According to r2SCAN, cubic aluminium phosphide has a cell volume per atom of 20.5 Å^3/atom.
At the HSE06+D3 level, NiMn [P4/mmm] (remark: D3 may have made this false) shows a cell volume per atom of 12.5 Å^3/atom. When it is measured, the volume is 11.89 Å³/atom (diffraction).
At the B3LYP level, jadarite (LiNaHSiB3O8) shows a cell volume per atom of 10.2 Å^3/atom. In experiments on LiNaHSiB3O8 (P21/c), the volume is 9.90 Å³/atom (298 K, diffraction).
At the optB86b-vdW level, pseudo-hollandite Cr5TlSe8 shows a cell volume per atom of 20.4 Å^3/atom. Experimentally, it has a volume of 20.76 Å³/atom (diffraction).